Formula; Space group; System; Theory; Remark; Result; observed
ZnTe (zinc telluride); F-43m; -; B3LYP; -; "shear modulus (isotropic average) 23.6 GPa; orientation-averaged Young's modulus 59.5 GPa; Poisson's ratio (polycrystalline average) 0.259; elastic modulus C11 62.6 GPa; elastic modulus C12 30.6 GPa; elastic modulus C13 30.6 GPa"; shear modulus = 23.4 GPa, Young's modulus = 61.1 GPa, Poisson's ratio = 0.31, C11 = 71.1 GPa (298 K), C12 = 40.7 GPa (300 K)
Nd4InSbS9; P4_32_12; -; r²SCANh; 4f levels left out; calculated smallest valence-to-conduction band separation at the same k-point 3.18 eV; -
rock-salt potassium bromide; -; -; r²SCANh; -; calculated energy band gap 5.69 eV; band gap = 7.49 eV (NaCl structure)
Cs2AgF4; Cmce; -; r²SCAN0; -; V/N 21.1 Å³/atom; Cs2AgF4 (I4/mmm): volume = 21.27 Å³/atom (diffraction)
Bi4Si3O12 (bismuth orthosilicate); I-43d; -; r²SCAN+rVV10; -; calculated energy band gap 4.55 eV; optical gap = 4.35 eV (single crystal, transmission cut-off wavelength)
Sc5Pb3; P6_3/mcm; -; BLYP; -; V/N 25.6 Å³/atom; volume = 23.90 Å³/atom (diffraction)
C15 HoPt2; -; -; MS2; -; V/N 18.0 Å³/atom; volume = 18.19 Å³/atom (diffraction)
D019 Mg0.75Cd0.25; -; -; LAK; -; V/N 21.9 Å³/atom; -
geikielite (MgTiO3); R-3; -; r²SCAN, at 300 K with vibrations; -; V/N 10.4 Å³/atom; volume = 10.26 Å³/atom (diffraction)
perovskite potassium trifluorocuprate(II); I4/mcm; -; r²SCAN+U; with HSE06's ε∞; highest phonon frequency as q → 0 including the nonanalytic term 558 cm⁻¹; -
wurtzite cadmium(II) selenide; P6_3mc; -; PBE+D3; -; incompressibility 50 GPa; bulk modulus = 53 GPa
A15 Cr3Ga; -; -; PET-OMATPES (a learned potential that was trained on r²SCAN), at its own relaxed structure and not DFT's; -; V/N 11.8 Å³/atom; volume = 12.58 Å³/atom (diffraction)
orthorhombic dicalcium germanide; -; with r2SCAN cell and atomic positions; G0W0 from HSE06; -; calculated smallest valence-to-conduction band separation at the same k-point 1.00 eV; -
Yb2CdS4; Fd-3m; -; optB86b-vdW; -; cell length a 11.101 Å; a = 11.04 Å (spinel)
CsGeB3O7; Pna2_1; -; LDA; -; V/N 12.9 Å³/atom; volume = 13.69 Å³/atom (293 K, diffraction)
BaTe4O9; C2/c; -; HSE06; -; "cell length a 19.999 Å; unit-cell parameter b 4.573 Å; c-axis length 23.236 Å; interaxial angle β 112.92 °"; -
Li2B4O7 (LB4); I4_1cd; -; vdW-DF3-opt2; -; calculated smallest valence-to-conduction band separation at the same k-point 6.02 eV; optical gap = 7.3 eV (absorption edge)
TlAgSe2; P-31m; -; LDA; it relaxed far from the starting structure; E_form 0.12 eV/atom; -
hafnium tin carbide MAX phase; -; -; revPBE+D3; -; E_form -0.84 eV/atom; -
Sr4V2O4(Se2O5)(SeO3)4; Fdd2; -; vdW-DF3-opt2; -; E_form -1.93 eV/atom; -
cubic Hf3N4; I-43d; -; r²SCAN; -; cell length a 6.708 Å; a = 6.702 Å (powder)
body-centered cubic elemental sodium; -; -; r²SCAN+D3; -; cell length a 4.166 Å; a = 4.3 Å (298 K)
MgAl2O4 spinel; Fd-3m; -; vdW-DF-cx; -; cell length a 8.126 Å; a = 8.103 Å (spinel, synthetic)
Pb2V2O5(SeO3)2; P-1; on the r2SCAN structure; GLLB-SC; -; calculated energy band gap 3.49 eV; Pb2V2O5(SeO3)2 (triclinic): band gap = 2.39 eV
ilmenite iron titanium trioxide; -; after r2SCAN+U structural relaxation; CAM-B3LYP; -; calculated energy band gap 5.87 eV; -
alpha-antimony sesquioxide; -; -; PBE+D3; -; cell length a 11.113 Å; a = 11.16 Å (D6_1 (cubic), diffraction)
BaHo2ZnO5; Pnma; -; HSEsol; -; electronic contribution to the dielectric constant 4.02; -
Ba2BiFeS5; Pnma; -; PBE+D3; -; calculated energy band gap 0.74 eV; band gap = 1.28 eV (orthorhombic Pnma, powder, UV-vis-NIR absorption)
Ba2YCu4O8; Cmmm; -; rVV10; -; "shear modulus (isotropic average) 40.7 GPa; orientation-averaged Young's modulus 109 GPa; Poisson's ratio (polycrystalline average) 0.336; elastic modulus C11 238 GPa; elastic modulus C12 76.7 GPa; elastic modulus C13 107 GPa"; -
K3B6O10Br; R3m; with r2SCAN cell and atomic positions; G0W0 from HSE06; -; calculated smallest valence-to-conduction band separation at the same k-point 8.88 eV; -
Lu5Sn3; P6_3/mcm; -; GGA-PBE; -; V/N 26.6 Å³/atom; -
NaSb; P21/c; on the r2SCAN+rVV10 structure; LC-ωPBE; -; calculated smallest valence-to-conduction band separation at the same k-point 5.13 eV; band gap = 0.82 eV